First-principles data

With PBE, we obtain for HfNb2Fe3Ga6 in Immm a volume of 15.1 Å³ per atom.

Calculations on Al$_{8}$P$_{3}$As$_{5}$ in R3m (+1% equibiaxial strain in (0001)) with PBEsol yield a volume of 22.3 Å³ per atom.

With MACE-MPA-0 (machine-learned potential), we obtain for Fe in Im-3m (+0.8% equibiaxial strain in (001)) a volume of 12.0 Å³ per atom. Experimentally, unstrained Fe (Im-3m) has a volume of 11.64 Å³/atom (10 K, diffraction).

Calculations on CaNiAs in I41md with PBE yield a volume of 19.4 Å³ per atom.

With PBE, we obtain for HfZr$_{2}$SiS$_{8}$ in P-4m2 a volume of 20.3 Å³ per atom.

With MACE-MPA-0 (machine-learned potential), we obtain for NaLiNb2Se6 in R32 (at 1.5 GPa) a volume of 23.5 Å³ per atom.

With PBE, we obtain for SnTe$_{2}$ (tin telluride) in Fd-3m a volume of 33.8 Å³ per atom.

Calculations on SnSi$_{2}$C$_{3}$ in P6$_{3}$mc with r²SCAN yield a volume of 12.2 Å³ per atom.

With PET-OMat-S (machine-learned potential), we obtain for Ba$_{3}$AsPO$_{8}$ in R3m (uniaxial strain ε = +3% along [0001]) a volume of 16.2 Å³ per atom.

With r²SCAN, we obtain for Na$_{3}$Sb (sodium antimonide) in Pmm2 (at 4 gigapascals) a volume of 24.3 Å³ per atom. In experiments on Na3Sb (P63/mmc) at ambient pressure, the volume is 29.48 Å³/atom (diffraction).

With PBEsol, we obtain for Rb$_{2}$SeBr$_{6}$ in Fm-3m a volume of 31.9 Å³ per atom.

Calculations on WMoO$_{4}$ (tungsten molybdenum oxide) in P-6m2 (+2% equibiaxial strain in (0001)) with PBE+D3(BJ) yield a volume of 11.8 Å³ per atom.